PET-OMAD-S (machine-learned potential) run on herzenbergite (tin monosulfide), at 4 GPa finished: volume = 21.4 Å³/atom [experiment: SnS (Pnma) at ambient pressure: volume = 24.31 Å³/atom (diffraction)]
DFT-PBEsol run on Zn2SnGeP4 (I-4), +3.6% shear strain between [100] and [001] (remark: doubtful) finished: static dielectric constant = 14.4
r2SCAN+rVV10 run on Ti3S3Se2Te (P3m1) finished: elastic constant C33 = 40.24 GPa, elastic constant C44 = 12.13 GPa, Poisson's ratio (Hill average) = 0.229
hybrid DFT (HSE06) run on MnPd2PtO6 (Cmmm), +1.5% biaxial strain in the (001) plane, other dimensions held finished: magnetic moment = 0.50 μB/atom
optB88-vdW run on InAsS3 (Cmc2_1) finished: formation energy = -0.47 eV/atom
DFT (r2SCAN) run on Ca2Pt3Ag (R-3m) finished: density = 11.12 g/cm³, mean distance to the nearest neighbour = 2.879 Å, lattice constant a = 5.485 Å, lattice constant c = 13.30 Å, mean distance from the Ag site to its 6 nearest neighbours = 2.724 Å
DFT-PBEsol run on Ta2Nb2MoP5 (P-6m2) finished: resistivity at 300 K = 27.9 μΩ cm
PET-OMat-S (machine-learned potential) run on Nb9FeRu2 (C2/m) finished: formation energy = -0.11 eV/atom